First-principles data

1. aluminum phosphide (space group P4_2/mnm, no. 136): r2SCAN+D3(BJ)-ATM (remark: without LO-TO splitting) maximum zone-center phonon frequency (no LO-TO splitting) 473 cm⁻¹
2. ordered AlP0.5Sb0.5 (space group R3m, no. 160), under 3 GPa: DFT-r2SCAN mean atomic volume 23.8 Å3/atom
3. intermetallic Zr2PdAu (space group P4/mmm, no. 123): DFT-PBEsol lowest optical phonon frequency at Γ (imaginary shown as negative) 70.26 cm⁻¹, basal-plane resistivity due to electron-phonon scattering at 300 K 21.64 μΩ-cm, phonon contribution to the c-axis resistivity at 300 K 20.98 μΩ-cm, electron-phonon coupling strength λ 0.812, conduction-electron mean free path at 300 K 3.452 nm
4. intermetallic Ag2CuSn (space group P4/mmm, no. 123): HISS+SOC DOS within ~0.2 eV of EF 0.256 states/eV per atom, average electron speed at the Fermi level 12.74 10⁵ m/s
5. K2InBr5 (potassium indium bromide) (space group C2, no. 5): MACE-MPA-0 (machine-learned potential) incompressibility 7 GPa
6. ZrVN (zirconium vanadium nitride) (space group P3m1, no. 156): MACE-MPA-0 (machine-learned potential) E_form -0.94 eV/atom
7. intermetallic Pt3Zn (space group P-6m2, no. 187): r2SCAN+rVV10 mean atomic volume 14.8 Å3/atom; vs experiment: Pt3Zn (Pm-3m): volume 14.75 Å³/atom (diffraction)
8. Ni2Bi (space group Fd-3m): SevenNet-0 (machine-learned potential) mean atomic volume 15.8 Å3/atom